Crystal & Space group & Case & Functional & Remark & Result & expt. \\
\hline
intermetallic Rh$_{2}$Cd$_{3}$ & P-3m1, trigonal & - & DFT-r2SCAN & - & volume 18.9 Å^3/atom & - \\
Ru$_{3}$Ge (ruthenium germanide) & P6$_{3}$/mmc, hexagonal & - & DFT-r2SCAN & - & average DOS within approximately ±0.2 eV of the Fermi level 1.434 states/eV per atom & - \\
BaSrLa2N2O2 & R3m & R3m order with 30% unlike pairs & SevenNet-l3i5 (machine-learned potential) & - & volume 19.5 Å^3/atom & - \\
BaFeMnP$_{2}$ (barium iron manganese phosphide) & I-4m2, tetragonal & - & DFT-HSE06 & doubtful: this method may have relaxed the cell to another structure than the given one & volume 21.2 Å^3/atom & - \\
Al$_{7}$P$_{4}$As$_{3}$ & R3m, rhombohedral & - & DFT-PBEsol & - & directionally averaged hole effective mass (harmonic mean) 0.376 mₑ & - \\
InAl3PSb3 & R3m & - & DFT-r2SCAN & - & volume 28.5 Å^3/atom & - \\
intermetallic Mn$_{2}$CoSn & F-43m, cubic & external pressure of 20 GPa & GW (G0W0 from PBEsol) & doubtful: the cells may be in different spin or electronic states, so their differences needn't come from the stated change & average DOS within approximately ±0.2 eV of the Fermi level 0.944 states/eV per atom; DOS spin polarization near E$_{F}$ 95.99 % & - \\
C$_{6}$H$_{16}$Al$_{2}$Cl$_{4}$N$_{2}$ & P-1, triclinic & uniaxial [010] strain of +0.5% & rVV10 & - & strain energy 0.020 meV/atom; σ$_{uniaxial}$ (tensile > 0) 0.110 GPa & - \\
intermetallic Mo$_{4}$CrMn$_{3}$ & P4/mmm, tetragonal & - & DFT-PBEsol & - & volume 13.0 Å^3/atom & - \\
Ba$_{2}$FeIr$_{4}$Ge$_{3}$ (barium iron iridium germanide) & P-4m2, tetragonal & - & DFT-r2SCAN & - & density 11.04 g/cm³; mean distance to the closest neighbouring atom 2.671 Å; unit-cell parameter a 4.277 Å; cell length c 10.83 Å; average nearest-neighbor distance at the 16-coordinate Ba site 3.389 Å & - \\
C8H6Cl4 & P-1 & - & SevenNet-0+D3(BJ) (machine-learned potential) & - & E$_{f}$ -0.23 eV per atom & - \\
GeSn$_{3}$TeSe$_{3}$ & Imma, orthorhombic & Imma configuration, 42% heteroatomic pairs & DFT-PBEsol & doubtful: the cells may differ in a second way, such as a distortion that only some of them made, so their differences needn't come from the stated change & total energy with respect to the Amm2-ordered phase 14.59 meV/atom & - \\
intermetallic TiTcPdAl & F-43m, cubic & - & WC & - & volume 14.3 Å^3/atom & - \\
TaW$_{4}$MoP$_{6}$ (tantalum tungsten molybdenum phosphide) & P3m1, trigonal & - & DFT-r2SCAN & - & volume 16.8 Å^3/atom & - \\
ZnAt$_{2}$ & I-42d, tetragonal & - & PET-MAD-S 1.6 (machine-learned potential) & doubtful: it relaxed to a cell whose proportions differ from the given one's by over 8% & volume 39.6 Å^3/atom & - \\
HfZrTiN$_{3}$ (hafnium zirconium titanium nitride) & P2$_{1}$/m, monoclinic & - & DFT-r2SCAN & - & density 8.988 g/cm³; mean distance to the closest neighbouring atom 2.203 Å; unit-cell parameter a 5.491 Å; length of lattice vector b 3.155 Å; cell length c 7.670 Å; β angle of the conventional unit cell 90.11 degrees & - \\
In$_{3}$Al$_{4}$As$_{4}$Bi$_{3}$ & R3m, rhombohedral & - & DFT-HSE06 & doubtful: it includes the strain energy of another functional's geometry & E$_{f}$ -0.25 eV per atom & - \\
W$_{3}$TaS$_{2}$Se$_{4}$Te$_{2}$ & P3m1, trigonal & - & r2SCAN+D3(BJ) & - & E$_{f}$ -0.60 eV per atom & - \\
WNi7 & Fm-3m & +1.6% uniaxial strain along [111] & DFT-PBEsol & - & unit-cell parameter a 7.078 Å; density 11.14 g/cm³; mean distance to the closest neighbouring atom 2.486 Å; minimum first-shell distance around W 2.486 Å; largest W–ligand distance in the first coordination shell 2.519 Å; average lateral strain -0.375 % & - \\
α-Zn$_{3}$P$_{2}$ & - & - & DFT-PBEsol & - & volume 17.9 Å^3/atom & volume = 18.59 Å³/atom (diffraction) \\
SrCaNI & P-3m1, trigonal & - & DD-PBE0 & - & theoretical E$_{g}$ (direct) 3.318 eV & - \\
La$_{7}$YO$_{12}$ (lanthanum yttrium oxide) & Pm, monoclinic & external pressure of 3 GPa & PET-OMAD-S (machine-learned potential) & - & volume 14.9 Å^3/atom & - \\
Zn$_{3}$Se$_{2}$Te & I-4m2, tetragonal & uniaxial [100] strain of +2% & Stillinger-Weber (force field) & - & volume 24.9 Å^3/atom & - \\
D1a WNi$_{4}$ & - & -3% equibiaxial strain in (110) & DFT-r2SCAN & - & cell length c 3.412 Å; density 12.57 g/cm³; mean distance to the closest neighbouring atom 2.435 Å; minimum first-shell distance around W 2.457 Å; largest W–ligand distance in the first coordination shell 2.594 Å; strain along the (110) plane normal 3.278 % & unstrained WNi4 (tetragonal b.c., ordered, I4/m): a = 5.73, c = 3.553 Å (X-ray diffraction) \\
BaAgAuSiTe$_{3}$Se & P1, triclinic & - & DFT-HSE06 & - & electron effective mass 0.38 mₑ & - \\
Rb2CaMgBi2 & P-4m2 & - & DD-RSH-CAM & - & theoretical E$_{g}$ (direct) 1.106 eV & - \\
intermetallic ZrAuGa & P6$_{3}$/mmc, hexagonal & - & PET-OMat-S (machine-learned potential) & - & volume 18.3 Å^3/atom & - \\
Mo$_{2}$Ta$_{2}$S$_{5}$Te$_{3}$ & P3m1, trigonal & - & r2SCAN+rVV10 & - & volume 21.3 Å^3/atom & - \\
YSc$_{2}$Al$_{2}$N$_{5}$ (yttrium scandium aluminum nitride) & R3m, rhombohedral & - & DFT-PBEsol & doubtful: the gap is so narrow that the bands may be crossed or inverted & theoretical band gap 0.10 eV & - \\
NiAs-type MgTe & P63/mmc & - & DFT (LDA) & - & directionally averaged hole effective mass (harmonic mean) 0.281 mₑ & - \\
intermetallic V$_{2}$NiRh & Cmcm, orthorhombic & uniaxial [100] strain of +2% & DFT-PBEsol & - & volume 12.5 Å^3/atom & - \\
intermetallic ScPd$_{6}$Pb$_{2}$ & P-62m, hexagonal & - & DFT-PBEsol & - & elastic stiffness constant C$_{33}$ 149.9 GPa; elastic stiffness constant C$_{44}$ 32.34 GPa; VRH Poisson's ratio 0.373; polycrystalline longitudinal sound velocity 3.909 km s⁻¹; transverse sound velocity v$_{t}$ of the polycrystalline aggregate 1.757 km s⁻¹; θ$_{D}$ from elastic constants 228.8 K & - \\